Simulation summary

At the HSE06@PBE level, GaAlO3 (space group R-3c) (on the lattice of InAlO3) shows a calculated energy gap of 3.7 eV. Measurements on GaAlO3 (alloy, R-3c) find a band gap of 6.45 eV (film, XPS energy-loss onset).
At the DFT (PBEsol) level, orthorhombic BaBr2 (space group Pnma) shows a calculated energy gap of 4.1 eV.
According to r²SCAN+rVV10, HfTi₂VSe₈ (space group P2/m, #10) has a calculated energy gap of 0.0 eV.
According to DFT (PBE), Ca₄PBiO (space group I4mm, #107) has a calculated energy gap of 1.1 eV.
At the DFT-LDA level, Ti₂N₂S (space group Cmc2₁, #36) (at 8 GPa) shows a calculated energy gap of 0.0 eV.
At the r²SCAN+rVV10 level, YSbTeSe (space group R3m, #160) shows a calculated energy gap of 0.0 eV.
At the HSE06@PBE level, WMoS3Se (space group P3m1) (-1.6% biaxial strain in the (0001) plane) shows a calculated energy gap of 1.1 eV.
At the WC level, h-TiAl₂ (+2.25% [001] uniaxial strain, lateral dimensions fixed) shows a calculated energy gap of 0.0 eV.
According to DFT (PBEsol), a 2D sheet of MoSSe has a calculated energy gap of 1.7 eV.
At the DFT (PBE) level, paraelectric LiNbO₃ (space group R3̄c, #167) (at 4.5 GPa) shows a calculated energy gap of 2.6 eV. Experimentally, LiNbO3 (R3c) at ambient pressure has an optical gap of 3.78 eV (single crystal, indirect, non-reduced crystal, optical absorption).
According to DFT (PBEsol), CdO (space group F4̄3m, #216) (-0.75% (001) biaxial strain) has a calculated energy gap of 0.0 eV. Experimentally, unstrained CdO (Fm-3m) has an optical gap of 2.5 eV (direct).
At the revPBE level, YRh₂Si₂ (space group I4/mmm, #139) shows a calculated energy gap of 0.0 eV.
At the r²SCAN+D3(BJ) level, Si₂C₃ (space group I4̄m2, #119) (applied [110]–[001] shear of +5.4%) shows a calculated energy gap of 1.4 eV.
According to DFT (r2SCAN), ordered Sc₀.₇₅Ga₀.₂₅N (space group P4/mmm, #123) (applied [100]–[001] shear of +1.2%) has a calculated energy gap of 0.6 eV.
At the DFT (PBE) level, GeSi₂O₆ (space group C222, #21) (+2% [010] uniaxial strain) shows a calculated energy gap of 4.4 eV.
According to PW91, ZrVSe₄ (space group Pc, #7) (+1.6% (001) biaxial strain) has a calculated energy gap of 0.0 eV.
At the HSE06@PBE level, ordered Ga₀.₅Al₀.₅N (space group R3m, #160) (at 0.5 GPa) shows a calculated energy gap of 3.8 eV.
According to DFT (PBEsol), a 2D sheet of Hf₄S₃Te₃Se₂ (biaxially strained in plane by -2%) has a calculated energy gap of 0.0 eV.
According to PBE0, ordered CdS₀.₅Se₀.₅ (space group Pmn2₁, #31) (applied [100]–[010] shear of +3.6%) has a calculated energy gap of 2.4 eV.
According to DFT (PBE), TaOTe (space group Cmmm, #65) has a calculated energy gap of 0.0 eV.
According to DFT (PBE), SrMgO₂ (space group R3̄m, #166) (at 4 GPa) has a calculated energy gap of 3.7 eV.
According to GW (G0W0@PBEsol), zinc-blende InP has a calculated energy gap of 0.9 eV. Measurements on it find a band gap of 1.34 eV (zincblende, 300 K).
According to optB86b-vdW, rock-salt NbC has a calculated energy gap of 0.0 eV. When NbC (Fm-3m) is measured, the band gap is 0 eV (NaCl type, a metal, no gap).
According to GW (G0W0@PBE), wurtzite AlN (-0.75% [112̄0] uniaxial strain) has a calculated energy gap of 5.6 eV. Measurements on unstrained AlN (wurtzite, P63mc) find a band gap of 6.2 eV (300 K, direct).